Computed values

compound & space group & system & functional & remark & result & experiment \\
\hline
ordered In₀.₈₇₅Ga₀.₁₂₅P & #42 & tin on the indium site (site 1 of 3), 1 out of 14 & LDA & - & theoretical widest gap near the Fermi level 0.264 eV; theoretical gap between filled and empty levels 0.000 eV & - \\
C3N2H4I & C2/m & - & rVV10 & doubtful & hole mass (harmonic mean over directions) 2.943 m_e & - \\
Pb2MoO5 & C2/m & - & LC-ωPBE & doubtful: differences from other cells or methods may come from unequal k-meshes, smearings or other settings & theoretical widest gap near the Fermi level 8.879 eV; theoretical gap between filled and empty levels 8.879 eV & band gap 4.25 eV (single crystal, optical absorption edge) \\
Pb₇S₅Se₂ & #12 & tin on the lead site (site 4 of 4), 1 out of 21 & HSE06 & - & substitution energy 0.5 eV & - \\
Ag₃Zr₂ & #139 & scandium on the zirconium site, 1 out of 10 & r2SCAN & - & density of states within about 0.4 eV of the Fermi level 0.451 states/eV per atom & - \\
Y2MnPt3Si4 & P-4m2 & Mo substituting for Mn, 1 in 4 & PET-OMat-S (machine-learned potential) & - & substitution energy 0.3 eV & - \\
Ni8Cu3 & C2/m & (100) surface, 11.3 Å film & PBEsol & - & net moment 0.4 μB/atom & - \\
SnGaZn₂Pd₄ & #123 & aluminum on the zinc site (14-fold site), 1 out of 8 & r²SCAN+rVV10 & - & density of states within about 0.4 eV of the Fermi level 0.348 states/eV per atom & - \\
Au9Sn & C2/m & (100) surface, 9.3 Å film & LDA & doubtful & density of states within about 0.2 eV of the Fermi level 0.268 states/eV per atom & - \\
Mo₃W₄C₇ & #187 & hafnium on the tungsten site (site 2 of 2), 8.33% Hf doping & OFR2 & - & density of states within about 0.4 eV of the Fermi level 0.248 states/eV per atom & - \\
ordered Sc₀.₅In₀.₂₅Al₀.₂₅N & #25 & carbon on the nitrogen site (site 1 of 8), 6.25% C doping & PBEsol & doubtful: the moment doesn't fit the electron count, so bands are partly filled on this k-mesh & net spin moment of the cell 0.552 μB; largest spin moment on one atom 0.130 μB & - \\
HfCl₂Br₂ & #13 & - & PET-MAD-S 1.6+D3(BJ) (machine-learned potential) & - & volume 30 Å³/atom & - \\
Cr₈Mo & - & (101)-oriented slab, around 8 Å thick, {310} surface in the parent cubic setting, substitutional W on the outermost Cr sites & HSE06 & - & theoretical band gap 0.0 eV & - \\
HfTeHI & #160 & - & HSE06+D3(BJ) & - & theoretical smallest direct gap 2.660 eV; hole mass (harmonic mean over directions) 0.558 m_e & - \\
strontium digermanide & #166 & neutral vacancy on the germanium sublattice (site 2 of 2), supercell size: 24 atoms & r2SCAN & - & mean outward shift of the defect site's first shell of neighbours -0.395 Å; largest shift of a host atom 0.459 Å & - \\
ScY₂Mg & #99 & neutral interstitial magnesium, supercell size: 32 atoms & r2SCAN & - & largest shift of a host atom 1.728 Å & - \\